Computed values

According to PBE+D3(BJ), rhombohedral Sb (remark: doubtful) has a mean density of states in a window of roughly ±0.4 eV centred on E<sub>F</sub> of 0.186 states/eV per atom. According to SevenNet-l3i5 (machine-learned potential), altaite (PbTe) (external pressure of 3 GPa) has a mean atomic volume of 33.2 Å3/atom. Experimentally, PbTe (Fm-3m) at ambient pressure has a volume of 29.18 Å³/atom (diffraction). At the DFT-r2SCAN level, tetragonal SiS<sub>2</sub> (remark: without LO-TO splitting) shows an ω<sub>max</sub>(Γ) of 546 cm⁻¹. When SiS2 (bulk chain structure of edge-sharing tetrahedra, Ibam) is measured, the highest zone-centre phonon is 630 cm⁻¹ (Raman). According to PBE+D3, zinc-blende AlP (F-43m) has a mean atomic volume of 20.5 Å3/atom.